Calculated properties

crystal	symmetry	experimental value	method	volume [Å³/atom]
B2 PdCu	Pm-3m	volume = 13.34 Å³/atom (diffraction)	PET-OMat-S (machine-learned potential)	13.6
Cs2SrSn2Se4	C2/m	-	HSE06	35.9